First-principles data

Calculations on MoSi (space group P213) with r2SCAN meta-GGA yield a density of states within about 0.2 eV of the Fermi level of 0.627 states/eV per atom.
With PBE0, we obtain for CaO3 (space group Aea2) (+1.5% biaxial strain in the (001) plane) a calculated smallest direct gap of 5.340 eV.
With optB88-vdW, we obtain for TiRuGa (space group Imma) a density of states within about 0.2 eV of the Fermi level of 1.105 states/eV per atom.
Calculations on Hf3Al5B (space group R32) with DFT (PBEsol) yield a calculated band gap of 0.00 eV.
Calculations on Mo2IrZn (space group P4/mmm) (with the lattice vectors of Fe2IrZn) with r2SCAN meta-GGA yield a density of states within about 0.2 eV of the Fermi level of 0.696 states/eV per atom and a mean Fermi velocity of 4.604 10⁵ m/s.
With r2SCAN meta-GGA, we obtain for Rb2CdF2Cl2 (space group I4/mmm) (external pressure of 4.5 GPa) (remark: without LO-TO splitting) a highest zone-center phonon frequency of 403 cm⁻¹.
With HSE06 hybrid DFT, we obtain for Zn4SSe3 (space group P3m1) a calculated smallest direct gap of 2.553 eV.
With rSCAN, we obtain for rock salt titanium nitride (space group Fm-3m) a volume of 9.5 Å³ per atom. As measured, it has a volume of 9.51 Å³/atom (diffraction).
With HSEsol, we obtain for ZrNiCuIn (space group F-43m) a bulk modulus of 150 GPa.
Calculations on Ca3Sc2O7 (space group I4/mmm) with MACE-MPA-0 (machine-learned potential) yield a lowest optical phonon at the zone centre (negative if imaginary) of -156.7 cm⁻¹.
With r2SCAN meta-GGA, we obtain for BaPt (space group R-3m) a density of 7.208 g/cm³, a mean distance to the nearest neighbour of 2.978 Å, a lattice constant a of 4.559 Å, a lattice constant c of 25.52 Å and a mean distance from the Pt site to its 3 nearest neighbours of 2.632 Å.
With MACE-MPA-0 (machine-learned potential), we obtain for CaLaPdAg (space group F-43m) a formation energy of -0.52 eV per atom.